Simulation summary

At the HSE06 hybrid DFT level, RhAg8 (I4/mmm) shows a theoretical band-gap energy of 0.0 eV.
According to HSE06 hybrid DFT, Ga<sub>6</sub>Sn (P4/nbm, No. 125) has a theoretical band-gap energy of 0.0 eV.
At the vdW-DF-cx level, the (110) face of Sb<sub>2</sub>OS<sub>2</sub> (antimony oxysulfide) (Cmc2<sub>1</sub>, No. 36) (thickness t = 14.8 Å) shows a theoretical band-gap energy of 1.6 eV.
According to r2SCAN+rVV10, AcClS (F-43m, No. 216) has a theoretical band-gap energy of 4.1 eV.
According to DFT-LDA, a nanosheet of Se<sub>6</sub>Sn<sub>2</sub>Ti (C2/m, No. 12) (thickness 1 layer) has a theoretical band-gap energy of 0.0 eV.
At the DFT (PBEsol) level, the (010) face of Al<sub>3</sub>La<sub>3</sub>Si (Imm2, No. 44) (thickness t = 11.0 Å) shows a theoretical band-gap energy of 0.0 eV.
At the HSE06 hybrid DFT level, the (10-10) face of HfMg<sub>2</sub>Pt<sub>3</sub> (P-3m1, No. 164) (thickness t = 7.9 Å) shows a theoretical band-gap energy of 0.0 eV.
At the TASK level, the (110) face of chalcopyrite CdSb<sub>2</sub>Si (thickness t = 6.7 Å) shows a theoretical band-gap energy of 0.5 eV.
According to HISS, the (11-20) surface of MoNiCu (P-6m2) (4.1 Å film) has a theoretical band-gap energy of 0.0 eV.
According to HSE12s, a (010) film of RhCu5 (about 7 Å thick, with Pt for the outermost Cu) has a theoretical band-gap energy of 0.0 eV.
According to DFT-LDA, C54 Al<sub>2</sub>Ru (remark: doubtful: the gap is so narrow that the bands may be crossed or inverted) has a theoretical band-gap energy of 0.1 eV. As measured, it has a band gap of 0.3 eV (polycrystal, 95% dense, Arrhenius fit of resistivity above 500 K).
According to PBE0-1/3, In3GaSe3S (Cm) has a theoretical band-gap energy of 2.1 eV.
According to r2SCAN meta-GGA, the (11-20) face of Ba<sub>2</sub>CuPt (R3m, No. 160) (thickness t = 6.7 Å) has a theoretical band-gap energy of 0.0 eV.
According to r2SCAN+rVV10, the (11-20) face of Co<sub>3</sub>Ni<sub>3</sub>Pd<sub>2</sub> (R3m, No. 160) (thickness t = 6.4 Å) has a theoretical band-gap energy of 0.0 eV.
At the r2SCAN meta-GGA level, ScBiO3 (Pnma) shows a theoretical band-gap energy of 3.4 eV.
According to evGW0@PBEsol, Bi<sub>2</sub>CsPtRb (Cmcm, No. 63) has a theoretical band-gap energy of 0.7 eV.
At the N12-SX level, the (110) face of ordered Hg<sub>0.5</sub>Zn<sub>0.5</sub>Se<sub>0.5</sub>Te<sub>0.5</sub> (Pmn2<sub>1</sub>, No. 31) (thickness t = 7.7 Å) shows a theoretical band-gap energy of 2.0 eV.
At the DFT-LDA level, GeTiZr (P-62m, No. 189) shows a theoretical band-gap energy of 0.0 eV.
According to DD-r2SCANH, AsCdCs<sub>2</sub>K<sub>2</sub>P (R3m, No. 160) has a theoretical band-gap energy of 1.7 eV.
According to DFT (PBEsol), the (010) surface of NaLiZnSe2 (C2/m) (8.1 Å film) has a theoretical band-gap energy of 1.9 eV.
At the HSE06+D3(BJ) level, a sheet of YClBr2 (C2/m) (3 layers) shows a theoretical band-gap energy of 5.2 eV.
According to HSE06 hybrid DFT, the (10-10) surface of LaMn3Ge2 (P63/mmc) (10.5 Å film) has a theoretical band-gap energy of 0.0 eV.
At the r2SCAN meta-GGA level, Ag<sub>3</sub>Ba<sub>2</sub>GeIn<sub>3</sub>Li (P-4m2, No. 115) shows a theoretical band-gap energy of 0.0 eV.
At the HISS level, the (110) face of CuInY<sub>4</sub> (P2<sub>1</sub>/m, No. 11) (thickness t = 8.3 Å) shows a theoretical band-gap energy of 0.0 eV.
According to DFT (PBEsol), K2NaI3 (Immm) has a theoretical band-gap energy of 3.7 eV.
According to DFT (PBEsol), Cl<sub>4</sub>Cs<sub>2</sub>F<sub>2</sub>Ge (I4/mmm, No. 139) has a theoretical band-gap energy of 2.9 eV.
At the HISS level, Cu<sub>4</sub>GaPd<sub>7</sub> (P-3m1, No. 164) shows a theoretical band-gap energy of 0.0 eV.
At the DFT (PBEsol) level, the (110) face of AsLi<sub>2</sub>NaO<sub>4</sub> (Pmn2<sub>1</sub>, No. 31) (thickness t = 8.4 Å) shows a theoretical band-gap energy of 4.0 eV.
At the HSE12 level, the (001) face of La<sub>2</sub>Ni<sub>3</sub>Si<sub>2</sub> (C2/m, No. 12) (thickness t = 5.9 Å) shows a theoretical band-gap energy of 0.0 eV.
At the r2SCAN+D3(BJ)+SOC level, the (101) face of BiTi<sub>3</sub> (I4/mcm, No. 140) (thickness t = 11.8 Å) shows a theoretical band-gap energy of 0.0 eV. Experiment gives bulk BiTi3 (phase not stated) a band gap of 0 eV (a metal, no gap).
According to r2SCAN meta-GGA, ordered Mg<sub>0.4</sub>Cd<sub>0.4</sub>Hg<sub>0.2</sub>S (Cm, No. 8) has a theoretical band-gap energy of 1.8 eV.
According to WC, a (101)-oriented film of MoSi<sub>2</sub> (moly disilicide) (~12 Å thick) has a theoretical band-gap energy of 0.0 eV.